C15 ZrZn2 (Fd-3m) | PBE+D3 | spin moment of zirconium: 0.52 μ_B
zirconium trichloride (ZrCl3) (P63/mcm) | B3LYP (remark: it relaxed far from the starting structure) | spin moment of zirconium: 0.27 μ_B
C15 ZrCo2 | HSEsol | spin moment of zirconium: 0.38 μ_B | spin moment of cobalt: 2.00 μ_B
ZrAu2 (I4/mmm) | r2SCAN+rVV10 | spin moment of zirconium: 0.21 μ_B
Zr2Co (I4/mcm) | BEEF-vdW | spin moment of zirconium: 0.00 μ_B | spin moment of cobalt: 0.00 μ_B
L12 Zr3Al | RPBE | spin moment of zirconium: 0.00 μ_B
C15 ZrFe2 (Fd-3m) | B3LYP | spin moment of zirconium: 0.86 μ_B | spin moment of iron: 2.85 μ_B [expt.: ordered moment = -0.32 μB (single crystal, for Zr, 4.2 K, polarized and unpolarized neutron diffraction), ordered moment = 1.56 μB (MgCu2 type, for Fe)]
AuBe5-type ZrNi5 (F-43m) | r2SCAN+D4 | spin moment of zirconium: 0.11 μ_B | spin moment of nickel: 0.69 μ_B